Calculated properties

Ti₃Bi (Pm3̄n) by HSE06 hybrid DFT (remark: doubtful: it includes the strain energy of another functional's geometry) → formation energy from the elements -0.14 eV atom⁻¹
SiC (Ama2) by DFT (PBEsol) → formation energy from the elements 0.71 eV atom⁻¹; vs expt.: SiC (F-43m): formation enthalpy -73.1 kJ/mol, or -0.379 eV per atom (give or take 0.033, at 298 K)
Ca₂Os₂SiGeC (Cm) by PET-OMat-S (machine-learned potential) → formation energy from the elements -0.46 eV atom⁻¹
CaWO4 (I41/a) by r2SCAN+rVV10 → formation energy from the elements -2.91 eV atom⁻¹; vs expt.: formation enthalpy -392.5 kcal/mol, or -2.837 eV/atom (298 K)
YAuAgMg (F4̄3m) by revTPSS → formation energy from the elements -0.52 eV atom⁻¹
zinc-blende GaN (F-43m) by r2SCAN+D3(BJ) (remark: doubtful: it includes the strain energy of another functional's geometry) → formation energy from the elements -0.65 eV atom⁻¹; vs expt.: GaN (P63mc): formation enthalpy -37.7 kcal/mol, or -0.817 eV/atom (N2 equilibrium pressure)
SrCaPb₂TeSeS₂ (Pm) by DFT (PBEsol) → formation energy from the elements -1.23 eV atom⁻¹
RbBaBi (P63/mmc) by MACE-MPA-0 (machine-learned potential) → formation energy from the elements -0.69 eV atom⁻¹
Y₄Lu₂WO₁₂ (P1̄) by r2SCAN meta-GGA → formation energy from the elements -3.63 eV atom⁻¹
KBaSb (F4̄3m) by DFT (PBEsol) → formation energy from the elements -0.76 eV atom⁻¹
Ca₄Cu₄SbAs₃ (I4mm) by r2SCAN+SOC → formation energy from the elements -0.81 eV atom⁻¹
tetragonal barium molybdate(VI) by r2SCAN meta-GGA → formation energy from the elements -2.80 eV atom⁻¹; vs expt.: formation enthalpy -373.8 kcal/mol (298 K)
Rb2LuScS4 (P2/m) by r2SCAN+D3(BJ)-ATM → formation energy from the elements -2.14 eV atom⁻¹
LaRuC₂ (Amm2) by HSE06 hybrid DFT (remark: doubtful: it includes the strain energy of another functional's geometry) → formation energy from the elements -0.24 eV atom⁻¹
BaMgAgGe₂ (I4̄m2) by BEEF-vdW → formation energy from the elements -0.42 eV atom⁻¹
ZrNbSiC (P6₃mc) by MACE-MPA-0 (machine-learned potential) → formation energy from the elements -0.66 eV atom⁻¹
SbTaO₄ (Cmc2₁) by DFT (PBEsol) → formation energy from the elements -2.23 eV atom⁻¹
TaWMoN₃ (R3) by vdW-DF-cx (remark: doubtful: it includes the strain energy of another functional's geometry) → formation energy from the elements -0.76 eV atom⁻¹
Sn₂GeS₃Se₃ (P3m1) by PET-OMat-S+D3(BJ) (machine-learned potential) → formation energy from the elements -0.36 eV atom⁻¹
AgInSn (P2/m) by DFT (PBEsol) → formation energy from the elements -0.02 eV atom⁻¹
TaMo₅Ir₂ (P4̄m2) by MACE-MPA-0 (machine-learned potential) → formation energy from the elements -0.17 eV atom⁻¹
Cd₃ZnSe₄ (I4̄2m) by HSE06 hybrid DFT → formation energy from the elements -0.79 eV atom⁻¹
Hf₂SnS₃Se₃ (R3) by HSE06 hybrid DFT (remark: doubtful: it includes the strain energy of another functional's geometry) → formation energy from the elements -1.18 eV atom⁻¹
Zr₃Ti₂Zn (P4/mmm) by PET-OMAD-S (machine-learned potential) → formation energy from the elements -0.06 eV atom⁻¹
Hf7Ir (I4/mmm) by SG4 → formation energy from the elements -0.13 eV atom⁻¹
SrMgAuAg (R3m) by MACE-MPA-0 (machine-learned potential) → formation energy from the elements -0.49 eV atom⁻¹
RhPtSi (F4̄3m) by r2SCAN meta-GGA → formation energy from the elements -0.86 eV atom⁻¹
ZrSnS2Se2 (Pm) by rVV10 → formation energy from the elements -0.90 eV atom⁻¹
Sc2Cu3In2 (R-3m) by DFT-LDA (remark: doubtful: it includes the strain energy of another functional's geometry) → formation energy from the elements -0.15 eV atom⁻¹
Ag₃SbS₂Te₂ (C2) by r2SCAN+SOC (remark: doubtful: it includes the strain energy of another functional's geometry) → formation energy from the elements -0.11 eV atom⁻¹
In₂Al₃P₅ (R3m) by r2SCAN meta-GGA → formation energy from the elements -0.57 eV atom⁻¹
LiO₈ (F222) by DFT (PBEsol) → formation energy from the elements -0.37 eV atom⁻¹